At the r2SCAN level, MoCrYN$_4$ in P4$_1$22, no. 91 shows a density ρ of 5.76 g/cm3, an E$_{compound}$ − E$_{competing}$ phases of 140 meV per atom and an E$_{coh}$ of 5.53 eV per atom. According to r2SCAN, BeCuLi$_3$S$_3$ in Cm, no. 8 has a bulk modulus of 55 GPa. According to r²SCAN+rVV10, CoBTe$_3$ in P4/nmm, no. 129 has a density ρ of 6.61 g/cm3, an E$_{compound}$ − E$_{competing}$ phases of 294 meV per atom, an E$_{coh}$ of 3.59 eV per atom and a Fermi-level density of states of 0.50 per eV per atom. At the r2SCAN level, CuTiTaO5 in P21/c shows a V/N of 13.6 Å^3/atom. At the r2SCAN level, Na3BO3 in P21/c shows a bulk modulus of 57 GPa. At the PBEsol+DMFT at 600 K with U = 5.4 eV, J = 0.5 eV and a fixed double counting level, Cr2Ge in P-3m1 (u: 5.4, j: 0.5, double counting: fixed, kelvin: 600) shows a proportion of states on the magnetic ions at the poorer edge of the DMFT band gap, defined as 0 if the gap is absent or set by a broad band of 0.00 %. According to r2SCAN, Hf$_2$ZnCaN$_4$ in R$\bar{3}$m, no. 166 has a magnetic moment of 0.00 Bohr magnetons per atom. In experiments on BiOF (P4/nmm), the band gap is 3.64 eV (optical gap). According to HSE06, zavaritskite (BiOF) in P4/nmm, no. 129 has a calculated band gap of 4.51 eV. At the HSE06 level, Cu$_3$O$_4$ in P$\bar{1}$, no. 2 shows a calculated band gap of 2.68 eV. At the r2SCAN level, Zr7B3 in P-6m2 shows a V/N of 17.4 Å^3/atom. At the r2SCAN level, FeScSi in Pnma, no. 62 shows a shear modulus of 70 GPa and a modulus of elasticity in tension of 173 GPa. At the r2SCAN level, SnCa$_2$S$_4$ in I$\bar{4}$, no. 82 shows an electronic dielectric permittivity ε$_{el}$ (r2SCAN meta-GGA) of 3.89. At the r2SCAN level, SrIn2ZrN4 in I-42m shows a density ρ of 5.74 g/cm3, an E$_{compound}$ − E$_{competing}$ phases of 143 meV per atom and an E$_{coh}$ of 4.62 eV per atom. At the r2SCAN level, V$_3$C$_2$ in Cmcm, no. 63 shows a V/N of 9.7 Å^3/atom. At the r²SCAN+rVV10 level, Ag$_3$ScSb$_2$ in R$\bar{3}$m, no. 166 shows a V/N of 23.4 Å^3/atom. According to r2SCAN, IrCuO$_3$ in P2/m, no. 10 has a magnetic moment of 0.00 Bohr magnetons per atom. At the derived from AFQMC on cohesion (with the RPA's size correction) level, Cu$_2$SiS$_3$ in Imm2, no. 44 shows a correlation part of the cohesive energy of 1.95 eV per atom. According to r²SCAN+rVV10, GaIrOsHf in F$\bar{4}$3m, no. 216 has an E$_f$ of -0.67 eV per atom. According to r2SCAN, FeWMg$_2$ in F$\bar{4}$3m, no. 216 has a V/N of 15.4 Å^3/atom. According to r2SCAN, MoTa$_5$C$_4$ in P4mm, no. 99 has a magnetic moment of 0.00 Bohr magnetons per atom. Experimentally, FeSb (P63/mmc) has a formation enthalpy of -10 kJ/mol. At the r2SCAN level, FeSb in Pbcm, no. 57 shows an E$_f$ of 0.09 eV per atom. At the G₀W₀@r²SCAN, before the exciton level, CdCs$_6$Br$_6$Cl$_2$ in Fm$\bar{3}$m, no. 225 shows a calculated QP gap E$_g$ (G₀W₀, no e–h interaction) of 6.21 eV. According to r2SCAN, AuGeNbO$_5$ in P2$_1$/c, no. 14 has a magnetic moment of 0.00 Bohr magnetons per atom. According to r²SCAN+rVV10, NiMg$_2$P$_2$ in Pnma, no. 62 has a density ρ of 3.63 g/cm3, an E$_{compound}$ − E$_{competing}$ phases of 226 meV per atom, an E$_{coh}$ of 3.62 eV per atom and a Fermi-level density of states of 0.35 per eV per atom. Experiment gives In5CuS8 (alloy, Fd-3m) a band gap of 1.3 eV (optical absorption). According to HSE06, spinel In$_5$CuS$_8$ has a calculated band gap of 1.15 eV. According to HSE06, SnMgLu$_6$O$_{12}$ in R$\bar{3}$, no. 148 has a magnetic moment of 0.00 Bohr magnetons per atom. At the r2SCAN level, the (010) surface of Ca(BrO3)2 in Fdd2 shows a γ$_{surf}$ of 0.31 J m-2. According to r2SCAN, beta-Ge3N4 in P63/m has a calculated minimum direct band gap of 2.67 eV. At the r2SCAN level, CoNiLa$_2$O$_6$ in R$\bar{3}$, no. 148 shows an E$_f$ of -2.53 eV per atom. At the r2SCAN level, Nb2Mn in Cmmm shows a bulk modulus of 149 GPa. According to r2SCAN, the (110) face of Ir$_2$Co$_2$LaB$_4$ in P$\bar{4}$, no. 81 has a work function φ of 2.44 eV. At the r2SCAN level, Ni$_4$NaO$_8$ in Cmcm, no. 63 (remark: the magnetic order is undecided) shows a maximum local magnetic moment of 0.82 μB, a magnetic polarization J of 0.08 T and an E(lowest non-FM order) − E(FM) of 0.0 meV per magnetic atom.